Computed values

MACE-MPA-0 (machine-learned potential) gives orthorhombic PbCsBr3 (-2% uniaxial strain parallel to [001]) a volume of 40.6 Å³/atom. As measured, unstrained PbCsBr3 (Pnma) has a volume of 39.66 Å³/atom (293 K, diffraction).
r²SCAN gives a sheet of PbI2 (-0.5% biaxial strain in its plane) an ionization potential (IP) of 6.67 eV.
LDA predicts that PdCr2Te6 [P-31m] (at a pressure of 2 GPa) has a DOS within ~0.2 eV of E_F of 0.437 states/eV per atom, a spin polarisation of the electronic states near the Fermi level of 39.29 % and a largest local magnetic moment (spin contribution) of 2.558 μ_B.
LDA (VWN) gives Zr2Ti2Ag [Cmmm] a calculated bandgap energy of 0.00 eV.
rev-vdW-DF2 gives CrMn2Se4 [P-42m] (remark: doubtful: the run may have ended in a false, metastable or unconverged electronic or spin state) a theoretical density of 4.733 g/cm³, a nearest-neighbor distance averaged over all atoms of 2.355 angstrom, an a of 5.532 angstrom, a length of lattice vector c of 5.476 angstrom and a mean distance between the manganese site and the 4 closest atoms of 2.434 angstrom.
LDA predicts that Ga2AlAg3S6 [P31m] (P31m-type order, 33% pairs of dissimilar atoms) (remark: doubtful: it includes the strain energy of another functional's geometry) has a formation energy per atom of -0.57 eV per atom.
PET-OMat-S (machine-learned potential) gives Mo2Ta5 [R-3m] a bulk modulus B of 205 GPa.
MACE-MPA-0+D3(BJ) (machine-learned potential) gives Sn2Y2Ba2O [I4/mmm] a volume of 29.4 Å³/atom.